First-principles data

Crystal, Space group, experiment, Functional, Result
double perovskite AgTlCs2Br6, -, a = 11.08 Å, LAK, lattice constant a 11.293 Å
CsCl-type IrZr, -, a = 3.318 Å (B2), vdW-DF2, lattice constant a 3.384 Å
Tl2Cu2SnS4, Ibam, "a = 5.379, b = 11.268, c = 13.413 Å (175 K, diffraction, on the paper's own axes)", r2SCAN+D3, lattice constant a 5.264 Å; lattice constant b 11.365 Å; lattice constant c 13.493 Å
Heusler SnTiRu2, -, -, OFR2, lattice constant a 6.231 Å
cubanite (Fe2CuS3), -, "a = 6.234, b = 11.12, c = 6.468 Å (X-ray focusing powder camera, on the paper's own axes)", MS2, lattice constant a 6.221 Å; lattice constant b 10.974 Å; lattice constant c 6.406 Å
η-Ni3Ti, -, "a = 5.106, c = 8.307 Å (eta, hexagonal)", OFR2, lattice constant a 5.041 Å; lattice constant c 8.211 Å
V2CAs, P63/mmc, "a = 3.11, c = 11.3 Å (MAX phase)", r2SCAN+D4, lattice constant a 3.101 Å; lattice constant c 11.217 Å
titanium tin carbide MAX phase, -, "a = 3.163, c = 13.675 Å", BLYP, lattice constant a 3.227 Å; lattice constant c 13.947 Å
PbVO2(SeO3)F, Pbca, "a = 8.147, b = 13.026, c = 9.812 Å (293 K, diffraction, on the paper's own axes)", BEEF-vdW, lattice constant a 8.340 Å; lattice constant b 13.407 Å; lattice constant c 10.103 Å
C15 Cr2Zr, Fd-3m, a = 7.195 Å (C15), revTPSS, lattice constant a 7.075 Å
pyrite-type silicon diarsenide, Pa-3, a = 6.023 Å (diffraction), r2SCANh, lattice constant a 6.031 Å
Mo2Zr Laves phase, -, a = 7.548 Å (diffraction), HSE06+D3, lattice constant a 7.459 Å
rhombohedral B4C, R-3m, "a = 5.6, c = 12.07 Å", HSE06, lattice constant a 5.616 Å; lattice constant c 12.045 Å
MoPt2-type Pt2V, -, "a = 2.724, b = 8.302 Å (X-ray powder diffraction, on the paper's own axes)", HSE06+D3, lattice constant a 2.694 Å; lattice constant b 3.780 Å; lattice constant c 8.199 Å
C15 Fe2Gd, Fd-3m, "a = 7.367 Å (as prepared, not degassed, possible hydrogen contamination)", LDA, lattice constant a 7.006 Å
lithium azide, C2/m, "a = 5.627, b = 3.319, c = 4.979 Å (on the paper's own axes)", rVV10, lattice constant a 5.531 Å; lattice constant b 3.292 Å; lattice constant c 4.865 Å; cell angle β 104.95 degrees
cubic double perovskite barium zinc tungstate, -, a = 8.118 Å (diffraction), r2SCAN+rVV10, lattice constant a 8.095 Å
akimotoite (MgSiO3), R-3, "a = 4.728, c = 13.559 Å (ilmenite type)", rVV10, lattice constant a 4.799 Å; lattice constant c 13.700 Å
VAgK2S4, Fddd, "a = 5.807, b = 12.939, c = 22.296 Å (diffraction, on the paper's own axes)", PBE+U, lattice constant a 5.841 Å; lattice constant b 13.255 Å; lattice constant c 22.691 Å
β-Mo2Bi2O9, -, -, SCAN, lattice constant a 11.847 Å; lattice constant b 10.820 Å; lattice constant c 16.776 Å; cell angle β 134.58 degrees
laurite (ruthenium disulfide), -, a = 5.58 Å (pyrite), r2SCANh, lattice constant a 5.616 Å
europium(III) tungstate, C2/c, -, r2SCAN+D3, lattice constant a 7.643 Å; lattice constant b 11.344 Å; lattice constant c 11.457 Å; cell angle β 109.31 degrees
monoclinic double perovskite strontium yttrium niobate, -, -, PBEsol, lattice constant a 5.768 Å; lattice constant b 5.862 Å; lattice constant c 10.002 Å; cell angle β 124.98 degrees
Ba4Cu3Ge20, Pm-3n, a = 10.676 Å (diffraction), AM05, lattice constant a 10.612 Å
LuCd4O10B3, Cm, -, PBE, lattice constant a 8.006 Å; lattice constant b 15.910 Å; lattice constant c 3.492 Å; cell angle β 100.01 degrees
scheelite hafnium germanate, -, "a = 4.849 Å (scheelite, X-ray diffraction)", vdW-DF-cx, lattice constant a 4.858 Å; lattice constant c 10.488 Å
Pb4B2O10S, P21/c, -, optB86b-vdW, lattice constant a 6.937 Å; lattice constant b 15.941 Å; lattice constant c 9.611 Å; cell angle β 110.17 degrees
Ir2EuSi2, I4/mmm, "a = 4.066, c = 10.022 Å (10 K, synchrotron powder diffraction)", rev-vdW-DF2, lattice constant a 4.102 Å; lattice constant c 10.119 Å
CsCl-type CoTi, -, a = 2.991 Å, BLYP, lattice constant a 3.018 Å
BN, F-43m, "a = 3.616 Å (c-BN, 298 K, X-ray structural analysis)", r2SCAN+rVV10, lattice constant a 3.607 Å
palmierite-type barium orthovanadate, -, "a = 5.791, c = 21.321 Å (diffraction)", RPBE, lattice constant a 5.960 Å; lattice constant c 21.672 Å
CsVO3, Pbcm, "a = 5.393, b = 12.249, c = 5.786 Å (diffraction, on the paper's own axes)", r2SCAN+D4, lattice constant a 5.418 Å; lattice constant b 12.214 Å; lattice constant c 5.772 Å